Calculated properties

Calculations on NiO₃Sn (space group R-3) with PET-OMat-S (machine-learned potential) (remark: without LO-TO splitting) yield a top zone-centre optical mode of 593 cm^-1. With EAM (force field), we obtain for AlCu₄Ta (space group F-43m) (remark: without LO-TO splitting) a top zone-centre optical mode of 370 cm^-1. Calculations on Al₂C₄Mo₃V₃ (space group P3m1) with PBEsol (remark: without LO-TO splitting) yield a top zone-centre optical mode of 710 cm^-1. Calculations on HRhS₂ (space group Pmn2₁) with rVV10 (remark: without LO-TO splitting) yield a top zone-centre optical mode of 2495 cm^-1. With r²SCAN+D3(BJ)-ATM, we obtain for NiAs-type MgTe (+3% shear deformation between [1-100] and [11-20]) (remark: without LO-TO splitting) a top zone-centre optical mode of 313 cm^-1. With SOGGA, we obtain for BiBr₆CsZn (space group P312) (remark: without LO-TO splitting) a top zone-centre optical mode of 173 cm^-1. With r2SCAN, we obtain for In₃NaP₂Te₂ (space group P-4m2) ((001) plane strained biaxially by -2%) (remark: without LO-TO splitting) a top zone-centre optical mode of 321 cm^-1. With PBEsol, we obtain for C₃Ge₇Si₄ (space group R3m) (remark: without LO-TO splitting) a top zone-centre optical mode of 657 cm^-1. With PET-OMat-S (machine-learned potential), we obtain for V3Mo2 (space group R-3m) (remark: without LO-TO splitting) a top zone-centre optical mode of 261 cm^-1. With HISS, we obtain for In2AlGaSe4 (space group I-42m) (remark: without LO-TO splitting) a top zone-centre optical mode of 387 cm^-1. With PET-OMat-S (machine-learned potential), we obtain for CuMn₂O₆Sn (space group R3) (remark: without LO-TO splitting) a top zone-centre optical mode of 561 cm^-1. Calculations on Ca₂Pt₃Rh (space group R-3m) with r2SCAN (remark: without LO-TO splitting) yield a top zone-centre optical mode of 238 cm^-1. With PET-OMat-S+D3(BJ) (machine-learned potential), we obtain for ordered MgPbS₀.₅Se₁.₅ (space group P3m1) (remark: without LO-TO splitting) a top zone-centre optical mode of 320 cm^-1. Calculations on Mg3Hg2ZnS6 (space group P3m1) with r2SCAN (remark: without LO-TO splitting) yield a top zone-centre optical mode of 406 cm^-1. Calculations on CdSeTe₂Zn₂ (space group P2) (ε = +2.4% along [010], all other strain components zero) with PET-OMAD-S (machine-learned potential) (remark: without LO-TO splitting) yield a top zone-centre optical mode of 191 cm^-1. With PET-OMat-S (machine-learned potential), we obtain for Y2ZrP3 (space group I4/mmm) (-1% biaxial strain in the (001) plane) (remark: without LO-TO splitting) a top zone-centre optical mode of 320 cm^-1. With HSE06, we obtain for GaLi₂ (space group Cmcm) (remark: without LO-TO splitting) a top zone-centre optical mode of 413 cm^-1. With PBEsol, we obtain for CN₂Si (space group Pmn2₁) ((001) biaxial strain, ε∥ = +3%, ε⊥ = 0) (remark: without LO-TO splitting) a top zone-centre optical mode of 1097 cm^-1. Calculations on 3R-MoS₂ (+2.4% shear deformation between [1-100] and [0001]) with PET-OMat-S+D3(BJ) (machine-learned potential) (remark: without LO-TO splitting) yield a top zone-centre optical mode of 452 cm^-1. When unstrained MoS2 (P63/mmc) is measured, the highest zone-centre phonon is 470 cm⁻¹ (300 K, infrared reflectivity). With r2SCAN, we obtain for CsAu2PSe4 (space group I222) (at 1.5 GPa) (remark: without LO-TO splitting) a top zone-centre optical mode of 428 cm^-1. Calculations on ordered Cu₂ZnSiSe₂.₅S₁.₅ (space group P1) (+2.25% shear deformation between [001] and [100]) with r2SCAN (remark: without LO-TO splitting) yield a top zone-centre optical mode of 480 cm^-1. With LDA, we obtain for Si5C (space group P3m1) (remark: without LO-TO splitting) a top zone-centre optical mode of 737 cm^-1. Calculations on AgHSe (space group Aem2) ((100) plane strained biaxially by +2%) with HSE06+D3(BJ) (remark: doubtful: it relaxed to a cell whose proportions differ from the given one's by over 8%; without LO-TO splitting) yield a top zone-centre optical mode of 2353 cm^-1. Calculations on AgC₂K (space group P4/mmm) with MACE-MPA-0 (machine-learned potential) (remark: without LO-TO splitting) yield a top zone-centre optical mode of 1935 cm^-1. Experiment gives it a highest zone-centre phonon of 1963 cm⁻¹ (Raman). With MACE-MPA-0 (machine-learned potential), we obtain for TiMnRhSn (space group F-43m) (on the lattice of TiMnRhGe) (remark: without LO-TO splitting) a top zone-centre optical mode of 288 cm^-1. Calculations on Ge₂O₆Zr (space group P-31m) with rigid-ion Morse (force field) (remark: without LO-TO splitting) yield a top zone-centre optical mode of 913 cm^-1. With SevenNet-0 (machine-learned potential), we obtain for Al₂BiLaO₆ (space group Imm2) (remark: without LO-TO splitting) a top zone-centre optical mode of 721 cm^-1. With PET-OMAD-S (machine-learned potential), we obtain for PtTiW₂ (space group Ama2) (remark: without LO-TO splitting) a top zone-centre optical mode of 345 cm^-1. With r2SCAN, we obtain for KO₂Rh (space group R3m) (remark: without LO-TO splitting) a top zone-centre optical mode of 510 cm^-1. With LDA, we obtain for ordered AlSb₀.₇₅As₀.₂₅ (space group R-3m) (remark: without LO-TO splitting) a top zone-centre optical mode of 282 cm^-1. With r2SCAN, we obtain for ZnAl2SnP4 (space group I-42m) (on the lattice of ZnAl2SnAs4) (remark: without LO-TO splitting) a top zone-centre optical mode of 372 cm^-1. With r2SCAN, we obtain for ordered Ba₂GeSe₀.₅S₃.₅ (space group P1) (remark: without LO-TO splitting) a top zone-centre optical mode of 401 cm^-1.